First-principles data

Calculations on Ga4B3As7 (space group R3m) (biaxial ε_∥ = -1%, (0001) plane) with MS1 yield a calculated smallest direct gap of 0.678 eV.
With r²SCAN+rVV10, we obtain for SbOBr (space group P4/nmm) (biaxial ε_∥ = +4.5%, (001) plane) a calculated smallest direct gap of 1.651 eV.
Calculations on beta-Y2Si2O7 with HISS+SOC yield a calculated smallest direct gap of 7.523 eV.
With HSE06, we obtain for wurtzite BeO (space group P63mc) (-3.6% uniaxial strain along [1-100]) a calculated smallest direct gap of 9.687 eV, a hole mass (harmonic mean over directions) of 1.037 m_e, an energy relative to the unstrained cell of 12.13 meV/atom and a uniaxial stress, positive in tension of -15.58 GPa. Experiment gives unstrained BeO (P63mc) a band gap of 10.5 eV.
With GW (G₀W₀@PBE), we obtain for GaN (space group P6_3/mmc) a calculated smallest direct gap of 2.862 eV. In the lab, GaN (P63mc) shows a band gap of 3.39 eV (bulk).
With HSE06, we obtain for Ti2RuNiBi2 (space group I-42d) (at the lattice parameters of Zr2RuNiBi2) a calculated smallest direct gap of 0.827 eV, a shear modulus (Hill average) of 40.35 GPa, a Young's modulus (Hill average) of 104.8 GPa, an elastic constant C11 of 151.8 GPa, an elastic constant C12 of 52.68 GPa and an elastic constant C13 of 54.57 GPa.
With r²SCAN+rVV10, we obtain for SrGe2I6 (space group C2/m) (biaxial ε_∥ = -2%, (001) plane) a calculated smallest direct gap of 2.672 eV.
Calculations on C48H20Cl4 (space group P-1) (under 4 GPa pressure) with r2SCAN yield a calculated smallest direct gap of 2.114 eV.
Calculations on Mg4Sn3S7 (space group Imm2) (under 2 GPa pressure) with r²SCANh yield a calculated smallest direct gap of 1.178 eV.
Calculations on BiOF (space group P3m1) with HSE06+D3 (remark: doubtful: it relaxed to a cell whose proportions differ from the given one's by over 8%) yield a calculated smallest direct gap of 4.002 eV and a median energy of the optical transitions of 7.945 eV. In experiments on BiOF (P4/nmm), the band gap is 3.4 eV.
With HSE06, we obtain for CsRbLa2O4 (space group P-6m2) (-1% strain applied along the [1-100] axis) a calculated smallest direct gap of 4.453 eV, a median energy of the optical transitions of 10.51 eV, an energy relative to the unstrained cell of 1.002 meV/atom and a uniaxial stress, positive in tension of -1.357 GPa.
With HSE06, we obtain for Pb3Cd2S5 (space group I4/mmm) a calculated smallest direct gap of 1.212 eV and a hole mass (harmonic mean over directions) of 0.256 m_e.
Calculations on Hf2ZrSnS8 (space group P1) (under 0.5 GPa pressure) with HSE06+D3(BJ) yield a calculated smallest direct gap of 1.594 eV.
With HISS, we obtain for Mn2InTaO6 (space group R3) a calculated smallest direct gap of 4.942 eV.
With MN12-SX, we obtain for CaS2 (space group Pa-3) a calculated smallest direct gap of 3.902 eV.
Calculations on PbSrTi2O6 (space group P4/mmm) (under 4 GPa pressure) with HSE06 yield a calculated smallest direct gap of 3.383 eV.
With rMS-RPBEl, we obtain for C6H8N10O10 (space group P-1) (under 6 GPa pressure) a calculated smallest direct gap of 2.357 eV.
With LDA, we obtain for ST12 Ge (biaxial ε_∥ = -1.5%, (100) plane) a calculated smallest direct gap of 0.401 eV.
Calculations on C10H12O8 (space group P-1) (under 3 GPa pressure) with HSE06+D3(BJ) yield a calculated smallest direct gap of 4.549 eV.
With sX-LDA, we obtain for Ba2LuBiO6 (space group C2/m) a calculated smallest direct gap of 3.510 eV.
With TASK, we obtain for La2AlGaO6 (space group R-3) a calculated smallest direct gap of 5.666 eV.
With LDA, we obtain for Ca2ScBiSn2O9 (space group Cmmm) a calculated smallest direct gap of 2.578 eV.
With HSE06+D3(BJ), we obtain for CTe2 (space group Pbcn) (under 0.5 GPa pressure) a calculated smallest direct gap of 0.907 eV and a hole mass (harmonic mean over directions) of 0.231 m_e.
With rVV10, we obtain for Kr (space group Fm-3m) (under 1.5 GPa pressure) a calculated smallest direct gap of 6.922 eV. As measured, Kr (solid, Fm-3m) at ambient pressure has a band gap of 11.62 eV (4.2 K, exciton absorption series limit).
With B3LYP, we obtain for NaFeAlH6 (space group P312) (biaxial ε_∥ = +1.5%, (0001) plane) a calculated smallest direct gap of 3.450 eV.
With WC, we obtain for MgCdZnSe3 (space group P63mc) (at 6 GPa) a calculated smallest direct gap of 1.129 eV.
Calculations on cotunnite (PbCl2) with GW (G₀W₀@HSE06) yield a calculated smallest direct gap of 5.815 eV. In experiments on it, the band gap is 4.86 eV (probably a direct gap, at an unstated temperature, from optical spectra, on microcrystals embedded in NaCl).
Calculations on Si2CN4 (space group Aea2) (+0.5% strain applied along the [010] axis) with GFN1-xTB (tight binding) yield a calculated smallest direct gap of 4.009 eV.
Calculations on Be2F3I (space group Cm) (+1.5% strain applied along the [010] axis) with HSE06+D3 yield a calculated smallest direct gap of 6.053 eV, an energy relative to the unstrained cell of 1.298 meV/atom and a uniaxial stress, positive in tension of 1.527 GPa.
With DD-RSH-CAM, we obtain for C8H16N2O8S2 (space group P-1) (at 2 GPa) a calculated smallest direct gap of 6.683 eV.
Calculations on CS2 (space group P4_2/mnm) (under 2 GPa pressure) with mBJ yield a calculated smallest direct gap of 3.070 eV.
With evGW@r²SCAN, we obtain for CuAu-I ordered In0.5Ga0.5As (space group P-4m2) a calculated smallest direct gap of 0.753 eV and a median energy of the optical transitions of 4.437 eV. Measurements on In0.5Ga0.5As (alloy, F-43m) find a band gap of 0.72 eV (polycrystal, 300 K, direct, n = 5e16 to 2.5e18 cm-3, photoconductivity).